Calculated properties

At the GGA-PBE level, CdPbS2 (cadmium lead sulfide) (P4/mmm) (at 4 GPa) shows a density of states within about 0.2 eV of the Fermi level of 0.132 states/eV per atom. At the DFT-LDA level, K2Te (potassium telluride) (Fm-3m) (-0.5% biaxial strain in the (110) plane) shows a volume of 41 Å³ per atom. In experiments on unstrained K2Te (Fm-3m), the volume is 45.15 Å³/atom (diffraction). At the HSE06@PBE level, rhombohedral AgBiSe2 (R-3m) shows a computed band gap of 0.7 eV. Experimentally, AgBiSe2 (P-3m1) has a band gap of 0.6 eV (at an unstated temperature). According to DFT-LDA, a sheet of InS has a hole mass (harmonic mean over directions) of 3.525 m_e. According to GGA-PBEsol, GaY3N4 (gallium yttrium nitride) (Pm) has a volume of 16 Å³ per atom. According to r²SCAN, ScAlO3 (scandium aluminum oxide) (R-3c) (at 5 GPa) has a volume of 9 Å³ per atom. Experiment gives ScAlO3 (Pnma) at ambient pressure a volume of 9.30 Å³/atom (293 K, diffraction). At the PBE+D3(BJ) level, SnMgO2 (tin magnesium oxide) (P4mm) shows a mean electron effective mass of 0.50 electron masses. According to GGA-PBEsol, MoPt2Ni3Si6 (P4mm) has a volume of 13 Å³ per atom. At the GGA-PBEsol level, Al3AsSb2 (P3m1) shows a formation energy of -0.2 eV per atom. According to GGA-PBE, Fe5Cu3 (I4/mmm) has a spin polarisation near the Fermi level of -49.79 % and a largest spin moment on one atom of 2.567 μB. According to MACE-MPA-0 (machine-learned potential), Ti2SiGeN4O2 (P1) has a volume of 15 Å³ per atom. According to GGA-PBEsol, MnS2 (manganese sulfide) (Pa-3) has a density of states within about 0.4 eV of the Fermi level of 0.636 states/eV per atom, a spin polarisation near the Fermi level of -94.60 % and a largest spin moment on one atom of 1.097 μB. As measured, MnS2 (pyrite, Pa-3) has an ordered moment of 5 μB (for Mn). According to GGA-PBE, V2S5 (vanadium sulfide) (Cmmm) (started as Cmmm) has a density of states within about 0.2 eV of the Fermi level of 0.517 states/eV per atom, a spin polarisation near the Fermi level of 14.59 % and a largest spin moment on one atom of 0.634 μB. At the GGA-PBE level, PdFe2Co intermetallic (P-6m2) shows a formation energy of 0.1 eV per atom. At the GGA-PBE level, ZrTaSi2 (Pmm2) shows a formation energy of -0.4 eV per atom. According to HSE06@PBE, a two-dimensional crystal of Sn2NBr has a computed band gap of 1.1 eV. At the MACE-MPA-0 (machine-learned potential) level, Co3C (Pnma) (-3.6% uniaxial strain along [100]) shows an energy relative to the unstrained cell of 10.59 meV/atom and a uniaxial stress, positive in tension of -10.84 GPa. According to PW91, rhombohedral BiAlO3 (R3c) has a formation energy of -2.1 eV per atom. According to GGA-PBEsol, B2 AlRh (Pm-3m) (on the lattice of FeRh) has a mean distance to the nearest neighbour of 2.576 Å and a mean distance from the Al site to its 8 nearest neighbours of 2.576 Å. At the GGA-PBEsol level, CdHgZn2S4 (cadmium mercury zinc sulfide) (P3m1) shows a computed smallest direct gap of 0.587 eV. At the PBE+U level, Cs4SbFeO5 (Cm) shows a lattice constant a of 11.29 Å, a lattice constant b of 6.978 Å, a lattice constant c of 8.345 Å and a β of the conventional cell of 100.1 °. At the HSE06@PBE level, Ag2TeO3 (C2/m) (-3% uniaxial strain along [100]) shows a computed band gap of 2.5 eV. According to GGA-PBEsol, B2 ScAl (-1% biaxial strain in the (001) plane) has a density of states within about 0.2 eV of the Fermi level of 0.407 states/eV per atom, a mean Fermi velocity of 4.476 10⁵ m/s, an energy relative to the unstrained cell of 0.718 meV/atom and a mean in-plane stress, positive in tension of -0.592 GPa. According to GGA-PBE, HfV2C2Si (P3m1) (-2.4% biaxial strain in the (0001) plane) has a volume of 12 Å³ per atom. At the PET-OMat-S (machine-learned potential) level, TaWMo intermetallic (Fmm2) (+1.6% biaxial strain in the (001) plane, other dimensions held) shows an energy relative to the unstrained cell of 13.68 meV/atom and a mean in-plane stress, positive in tension of 7.926 GPa. According to PET-MAD-S 1.6 (machine-learned potential), Ta3W4 (R3) has a shear modulus (Hill average) of 83.04 GPa, a Young's modulus (Hill average) of 217.9 GPa, an elastic constant C11 of 307.4 GPa, an elastic constant C12 of 134.8 GPa, an elastic constant C13 of 137.4 GPa and an elastic constant C33 of 302.3 GPa. According to PET-MAD-S 1.6+D3(BJ) (machine-learned potential), Sn2SSe3 (P3m1) has a formation energy of -0.5 eV per atom. According to GGA-PBE, Sr2ZrSnO6 (strontium zirconium tin oxide) (C2/m) (on the lattice of Sr2RuSnO6) has a computed band gap of 4.3 eV. According to RPBE, NaCuSe (sodium copper selenide) (P4/nmm) (+2.4% uniaxial strain along [110]) has a lowest optical phonon at the zone centre (negative if imaginary) of 42.40 cm⁻¹. According to PBE0@PBE, CdF2 (cadmium fluoride) (P6_222) has a computed band gap of 6.6 eV. In the lab, CdF2 (Fm-3m) shows a band gap of 8.0 eV (approximate). According to SCAN, BeTe (beryllium telluride) (Fm-3m) has a density of states within about 0.2 eV of the Fermi level of 0.292 states/eV per atom, a mean Fermi velocity of 7.166 10⁵ m/s and an energy relative to the zinc blende structure of 567.5 meV/atom. At the r²SCAN level, TiRh2Al intermetallic (P4/mmm) shows a density of states within about 0.2 eV of the Fermi level of 0.782 states/eV per atom and a mean Fermi velocity of 3.079 10⁵ m/s.